DFT results

- DyCuGe (P6_3mc, No. 186): r²SCAN+D3 heat of formation -0.78 eV/atom
- rock-salt strontium monosulfide (Fm-3m, No. 225): OFR2 a-axis lattice constant 5.982 Å [experiment: a = 6.02 Å (298 K)]
- NaCl-type barium monoselenide: DFT-PBEsol atomic volume 35.1 Å³/atom [experiment: volume = 35.94 Å³/atom (diffraction)]
- CsSc(SeO3)2 (Pnma, No. 62): rev-vdW-DF2 atomic volume 17.1 Å³/atom [experiment: volume = 17.12 Å³/atom (298 K, diffraction)]
- TaNi3 (P21/m): r²SCAN0 heat of formation -0.20 eV/atom
- stibnite (diantimony trisulfide): vdW-DF3-opt2 heat of formation -0.32 eV/atom [experiment: formation enthalpy = -141.8 kJ/mol (298 K)]
- ZnCr2O4 (zinc chromite) (Fd-3m, No. 227): LAK (remark: in its own antiferromagnetic order) magnetic moment 0.00 μB per atom
- hcp Cd (P63/mmc): MS2 elastic constant C33 55.1 GPa, elastic constant C44 21.2 GPa, elastic constant C66 45.3 GPa [experiment: C33 = 50.85 GPa (hcp, single crystal, 300 K, adiabatic), C44 = 20.25 GPa (hcp, single crystal, 300 K, adiabatic), C66 = 37.5 GPa (hexagonal, single crystal, 298 K)]
- InP (indium monophosphide): vdW-DF-cx (remark: without LO-TO splitting) highest optical phonon frequency at Γ 295 1/cm [experiment: highest zone-centre phonon = 306.9 cm⁻¹ (zinc blende (B3), confocal micro-Raman)]
- calcite CaCO3 (R-3c): DFT-PBE atomic volume 12.7 Å³/atom [experiment: volume = 12.27 Å³/atom (diffraction)]
- Tl2O (dithallium oxide) (R-3m, No. 166): SCAN heat of formation -0.62 eV/atom [experiment: formation enthalpy = -42 kcal/mol, or -0.607 eV/atom (298 K)]
- Sr2CuO2Br2 (I4/mmm, No. 139): r²SCAN+D4 heat of formation -2.21 eV/atom